DFT results

## rock-salt RbCl in Fm3̄m, no. 225
GGA-PBEsol results
V/N: 35.0 A^3/atom
experiment: volume = 35.63 Å³/atom (diffraction)

## CdZnS₂ in P3m1, no. 156, using the CdZnSe₂ cell parameters
PET-OMAD-S (machine-learned potential) results
remark: without LO-TO splitting
ω_max(Γ): 264 1/cm

## Sm₃Co₂Cu₂P₄ in P3̄m1, no. 164
GGA-PBE results
unit-cell parameter a: 3.924 Å
c-axis length: 14.56 Å

## ZrTiN₂ in C2/m, no. 12
GGA-PBE results
shortest Ti–X distance (X any atom): 2.130 Å

## GeSi5N8 in Pm, -3.6% biaxial strain in the (001) plane
GGA-PBE results
effective mass of electrons: 0.79 mₑ

## BiSbTe₃ in R3m, no. 160, +1.5% [11̄00] uniaxial strain
PBE+D3(BJ) results
unit-cell parameter a: 4.375 Å
c-axis length: 29.85 Å
mass density: 7.250 g cm⁻³
average nearest-neighbour interatomic distance: 3.066 Å
minimum first-shell coordination distance d_min of Sb: 3.015 Å
maximum first-shell Sb–neighbour separation r_max: 3.170 Å

## BaZn₂As₂ in Pnma, no. 62, +3% [100] uniaxial strain, lateral dimensions fixed
DFT-LDA results
average nearest-neighbour interatomic distance: 2.636 Å
minimum first-shell coordination distance d_min of As: 2.476 Å
maximum first-shell As–neighbour separation r_max: 2.579 Å

## Ru2PtNi9 in P4/mmm
WC results
total magnetic moment per atom: 0.55 μ_B/atom

## Ge₅Si₃ in Cm, no. 8, -2% [010] uniaxial strain
GFN1-xTB (tight binding) results
V/N: 23.2 A^3/atom

## Ba4MgZr5O15 in Cmmm
rigid-ion Morse (force field) results
V/N: 14.6 A^3/atom

## RuNi₃Ge₂Si₂ in Pm, no. 6
PET-OMat-S (machine-learned potential) results
softest optical mode frequency at q = 0 (negative if unstable): 113.6 1/cm

## WAs2 in C2/m, -1.5% uniaxial strain along [100]
GGA-PBE results
maximum first-shell As–neighbour separation r_max: 2.971 Å
average Poisson strain: 0.349 %

## CSi5 in Cmc21
SevenNet-l3i5 (machine-learned potential) results
V/N: 18.0 A^3/atom

## BaPbHf₂O₆ in P4/mmm, no. 123
GGA-PBE results
remark: without LO-TO splitting
ω_max(Γ): 732 1/cm

## SrAl₂TiO₆ in R32, no. 155
r²SCAN results
V/N: 10.1 A^3/atom

## BN in P6̄m2, no. 187
GFN1-xTB (tight binding) results
remark: doubtful
directionally averaged hole effective mass (harmonic mean): 1.854 mₑ